Simulation summary

Q: What does r²SCAN+rVV10 give for AlRbS$_2$ in C2/c, #15?
A: The volume is 27.6 A^3/atom.

Q: What does r²SCAN+rVV10 give for LuAgTe2 in P-421m?
A: The volume is 28.2 A^3/atom.

Task: estimate the r²SCAN+rVV10 result for AlGaP$_2$ in P-4m2, #115.
Answer: volume 20.3 A^3/atom

Task: estimate the DFT (r2SCAN) result for TlFe(SeO4)2 in P321.
Answer: volume 15.8 A^3/atom

Task: estimate the DFT-PBE result for AgFeS2 in I-42d.
Answer: volume 20.7 A^3/atom
In experiments on it, the volume is 20.62 Å³/atom (diffraction).

Q: What does DFT (r2SCAN) give for AlInMnS$_4$ in I-4, #82?
A: The volume is 23.2 A^3/atom.

Q: What does r²SCANh give for K2NiF4-type Ba$_2$S$_4$Zr?
A: The volume is 28.0 A^3/atom.

Q: What does DFT-PBE give for BrCdI in R-3, #148?
A: The volume is 51.2 A^3/atom.

Task: estimate the DFT (r2SCAN) result for Ga$_3$Hf$_3$U$_2$ in P6$_3$/mcm, #193.
Answer: volume 20.7 A^3/atom

Q: What does r²SCAN+U give for Fe$_2$LuO$_4$ in P1, #1?
A: The volume is 12.3 A^3/atom.
Measurements on Fe2LuO4 (R-3m) find a volume of 12.34 Å³/atom (diffraction).

Task: estimate the DFT (r2SCAN) result for LuNbPd$_2$Sn$_2$ in I-42d, #122.
Answer: volume 21.3 A^3/atom

Q: What does r²SCAN+rVV10 give for sodium triborate (NaB$_3$O$_5$) in C2/c, #15?
A: The volume is 9.5 A^3/atom.
Measurements on NaB3O5 (P21/c) find a volume of 11.12 Å³/atom (diffraction).

Task: estimate the r²SCAN+rVV10 result for RuPS in P21/c.
Answer: volume 14.9 A^3/atom

Task: estimate the DFT-PBE result for CuLaZn in Pnma, #62.
Answer: volume 21.3 A^3/atom

Q: What does DFT (r2SCAN) give for tetragonal potassium azide?
A: The volume is 16.3 A^3/atom.
Experiment gives it a volume of 16.62 Å³/atom (diffraction).

Q: What does DFT (r2SCAN) give for NaGaH4 in P3121?
A: The volume is 12.9 A^3/atom.
As measured, NaGaH4 (Cmcm) has a volume of 13.32 Å³/atom (diffraction).